According to DFT-r2SCAN, Ca6SnS8 [Fm-3m] has a computed energy band gap of 1.5 eV.

At the HSE12s level, MgHfPtZn [F-43m] shows a computed energy band gap of 0.0 eV.

At the MEAM (force field) level, B2 PdCu [Pm3̄m] (-1.5% biaxial strain in the (111) plane, other dimensions held) shows a strain energy Es of 7.367 meV atom⁻¹ and a mean in-plane stress σ∥ (positive = tensile) of -6.455 GPa.

At the DFT-PBEsol level, ZnVF₆ [P312] shows a K0 of 58 GPa.

According to DFT-PBEsol, BaCaAu2P2 [C2/m] has a density of electronic states g(E) within roughly 0.4 eV on either side of the Fermi level of 0.180 states/eV per atom and a highest zone-center phonon frequency of the computed cell of 307.4 1/cm.

According to BEEF-vdW, Ca₃Cd₂Al [P4/mmm] has a density of electronic states g(E) within roughly 0.2 eV on either side of the Fermi level of 0.605 states/eV per atom.

At the DFT-r2SCAN level, Ta₅Ni [P2/m] shows an average volume per atom of 17 Å³ per atom.

According to DFT-PBEsol, Sc₃NiAl₃Si₂ [P6̄2m] has an average volume per atom of 16 Å³ per atom.

According to DFT-PBEsol, BaCu₂AlS₄ [I4̄2m] (remark: doubtful) has a ρ(300 K) of 132 micro-ohm cm.

At the PET-OMAD-S (machine-learned potential) level, ScPdSi [Pnma] shows a Voigt–Reuss–Hill shear modulus of 64.42 GPa, an isotropic Young's modulus in the Voigt–Reuss–Hill (VRH) scheme of 165.9 GPa, a ν_VRH of 0.288, a longitudinal sound velocity vl (polycrystalline) of 5.913 km/s, a S-wave velocity of the polycrystalline material of 3.228 km/s and a Debye characteristic temperature from elastic data of 424.8 K. Experimentally, it has a Debye temperature of 354 K (orthorhombic TiNiSi type, calorimetric, heat capacity).

According to DFT-PBEsol, ordered HgS₀.₄Te₀.₆ [Imm2] has a formation energy of -0.1 eV atom⁻¹.

According to DFT-r2SCAN, ordered Sn₀.₅Ge₀.₅S₀.₂₅Se₀.₇₅ [R3m] (+0.75% uniaxial strain along [11-20]) has a lowest Γ-point phonon frequency excluding acoustic modes (imaginary reported as negative) of 38.01 1/cm.

According to PET-OMAD-S (machine-learned potential), MoAl [Fd-3m] has a K0 of 189 GPa.

At the DFT-PBEsol level, BaSrIn [F-43m] (remark: without LO-TO splitting) shows a highest-frequency Γ mode without LO–TO splitting of 94 1/cm.

According to PBEsol+D3(BJ), Li₃AgI₄ [I4̄2m] has an electron effective mass m* of 0.31 mₑ.

At the rVV10 level, HfTiSe2Te2 [P3m1] (+1% biaxial strain in the (0001) plane) shows an average volume per atom of 27 Å³ per atom.

At the EAM (force field) level, TiMo₅ [P2/m] shows an average volume per atom of 16 Å³ per atom.

According to evGW@r2SCAN, ordered MoSe₀.₂₅Te₁.₇₅ [Cm] has a computed energy band gap of 1.2 eV.

According to DFT-HSE06, Ta₂TiMo₃ [P4/mmm] has a density of electronic states g(E) within roughly 0.2 eV on either side of the Fermi level of 0.908 states/eV per atom.

According to DFT-r2SCAN, Sr₃PbS₄ [P4/mmm] (remark: without LO-TO splitting) has a highest-frequency Γ mode without LO–TO splitting of 244 1/cm.

At the PET-OMAD-S (machine-learned potential) level, SrAuZnGa₂ [I4̄m2] (remark: without LO-TO splitting) shows a highest-frequency Γ mode without LO–TO splitting of 199 1/cm.

According to PET-OMat-S (machine-learned potential), CSi₁₃ [R3m] has a Voigt–Reuss–Hill shear modulus of 59.69 GPa, an isotropic Young's modulus in the Voigt–Reuss–Hill (VRH) scheme of 146.9 GPa, an elastic stiffness c11 of 166.2 GPa, an elastic stiffness c12 of 51.76 GPa, an elastic stiffness c13 of 44.59 GPa and an elastic stiffness c33 of 205.7 GPa.

According to PET-MAD-S 1.6 (machine-learned potential), β-gallium mononitride (-3% biaxial strain in the (110) plane) has a strain energy Es of 27.49 meV atom⁻¹ and a mean in-plane stress σ∥ (positive = tensile) of -13.35 GPa.

At the DFT-HSE06 level, CuZn₂Ga [P4/mmm] shows a computed energy band gap of 0.0 eV.

At the DFT (LDA) level, Bi2As2STe5 [R3m] (remark: doubtful: it includes the strain energy of another functional's geometry) shows a formation energy of -0.1 eV atom⁻¹.

At the TASK level, Al3PAs2 [I-4m2] shows a harmonic average of the effective mass of holes over crystal directions of 0.333 mₑ.

At the PET-OMAD-S (machine-learned potential) level, Hf₅TiS₆ [P6̄2m] (+2% biaxial strain in the (0001) plane, other dimensions held) shows a strain energy Es of 13.30 meV atom⁻¹ and a mean in-plane stress σ∥ (positive = tensile) of 6.228 GPa.

At the DFT-r2SCAN level, Ba2NF [R-3m] (remark: without LO-TO splitting) shows a highest-frequency Γ mode without LO–TO splitting of 391 1/cm.

At the DSH level, Sr₂YLuAg₂Se₆ [Cm] shows a computed energy band gap of 2.0 eV.

According to BEEF-vdW, KTlS [P3m1] has an average volume per atom of 35 Å³ per atom.

At the GAM level, Ba₄BiTe₂Br [I4/mmm] (on the lattice of Sr4BiTe2Br) shows a lowest Γ-point phonon frequency excluding acoustic modes (imaginary reported as negative) of 37.55 1/cm.

According to r2SCAN+D3(BJ), CuAu-ordered CuInS2 [P-4m2] (+0.5% biaxial strain in the (001) plane) has an average volume per atom of 21 Å³ per atom. When unstrained CuInS2 (I-42d) is measured, the volume is 21.04 Å³/atom (diffraction).